[r²SCAN] Y3Ga5O12 [Ia-3d]: cohesive energy per atom = 5.85 eV atom⁻¹
[PET-OMATPES (a learned potential that was trained on r²SCAN), at its own relaxed structure and not DFT's] Cd1 Sb1 [No. 61]: atomic volume = 29.4 Å^3/atom [experiment: volume = 28.46 Å³/atom (diffraction)]
[PBE+U] 1T-VSe2 [P-3m1]: net magnetization = 0.40 μ_B/atom
[revTPSS] skutterudite LaRu4P12: formation energy = -0.69 eV atom⁻¹
[B3LYP] CTGS (Ca3Ga3TaSi2O14): lattice parameter a = 8.218 Å, length of lattice vector c = 5.006 Å [experiment: a = 8.098, c = 4.977 Å (single crystal, 100 K, single-crystal X-ray diffraction)]
[HSE] B4 Tb1 [No. 127]: bulk modulus = 188 GPa [experiment: bulk modulus = 176.1 GPa (powder, 295 K, diamond-cell XRD to 10 GPa)]
[HSE06+D3] γ-Ge3N4 [Fd-3m]: isotropic shear modulus = 192 GPa, E_iso = 467 GPa, isotropic transverse contraction ratio = 0.215, C11 = 440 GPa, C12 = 189 GPa, C13 = 189 GPa [experiment: shear modulus = 141 GPa (γ, spinel, nanoindentation)]
[optB88-vdW] kyawthuite (BiSbO4): formation energy = -1.52 eV atom⁻¹
[AM05] Cd1 Cs1 In1 Te3 [No. 15]: atomic volume = 40.9 Å^3/atom [experiment: volume = 39.58 Å³/atom (293 K, diffraction)]
[PBE+D3] cubic BaF2 [No. 225]: static dielectric constant κ = 8.6 [experiment: static permittivity = 7.32 (292 K, 500 Hz to 100 GHz)]
[GGA-PBEsol] B4 Mg1 [No. 62]: lattice parameter a = 5.437 Å, length of lattice vector c = 7.416 Å [experiment: a = 5.464, b = 4.428, c = 7.472 Å (diffraction, on the paper's own axes)]
[r²SCAN+rVV10] C1 Co1 O3 [No. 167]: spin magnetic moment μS on the cobalt atom = 2.58 μ_B